formula  symmetry  system  method  remark  highest Γ-point phonon frequency [1/cm]  experiment
B1 yttrium antimonide  -  -  PET-OMAD-S (machine-learned potential)  without LO-TO splitting  161  -
Y2C  R-3m  +3% uniaxial strain along [0001]  r2SCAN meta-GGA  without LO-TO splitting  398  -
BaScGeH  P-6m2, #187  -  DFT (PBEsol)  without LO-TO splitting  738  -
HfZrBSi  P4/mmm, #123  -  DFT (PBEsol)  without LO-TO splitting  451  -
wurtzite indium arsenide  -  -  DFT (PBEsol)  without LO-TO splitting  211  InAs (P63mc): highest zone-centre phonon = 217.2 cm⁻¹ (nanostructure, 78 K, Raman scattering)
ZrSiC₂  R3m, #160  -  DFT (PBEsol)  without LO-TO splitting  765  -
ordered In₀.₅Ga₀.₅O  R-3m, #166  -  DFT (PBEsol)  without LO-TO splitting  615  -
SbIn  Pm-3m, #221  at the lattice parameters of RhIn  DFT (PBE)  without LO-TO splitting  223  unstrained SbIn (zinc blende, F-43m): highest zone-centre phonon = 180 cm⁻¹ (Raman spectroscopy)
half-Heusler lithium zinc phosphide  -  uniaxially strained by -1% along [001]  DFT (PBEsol)  without LO-TO splitting  393  unstrained LiZnP (F-43m): highest zone-centre phonon = 363 cm⁻¹ (Raman scattering)
rock-salt rubidium fluoride  Fm-3m, #225  at 1 GPa  DFT (PBEsol)  without LO-TO splitting  161  RbF (Fm-3m) at ambient pressure: highest zone-centre phonon = 156 cm⁻¹ (far-infrared reflection)
GaBP₂  P3m1, #156  +3.6% isotropic strain within the (0001) plane  DFT (PBEsol)  without LO-TO splitting  697  -
L12 ZrIr3  Pm-3m  -  PET-MAD-S 1.6 (machine-learned potential)  without LO-TO splitting  209  -
HfVMoC₂  R3m, #160  -  PET-OMat-S (machine-learned potential)  without LO-TO splitting  652  -
lithium gallium selenide  I-42d, #122  -  PET-OMAD-S (machine-learned potential)  without LO-TO splitting  352  -
hexagonal cadmium sulfide  -  -  PET-OMAD-S (machine-learned potential)  without LO-TO splitting  294  CdS (F-43m): highest zone-centre phonon = 246 cm⁻¹ (film, 4.1 nm, 100 K, in situ resonant Raman)
Cs2PdC2  P-3m1  -  PET-OMAD-S (machine-learned potential)  without LO-TO splitting  1821  highest zone-centre phonon = 1841 cm⁻¹ (powder, Raman)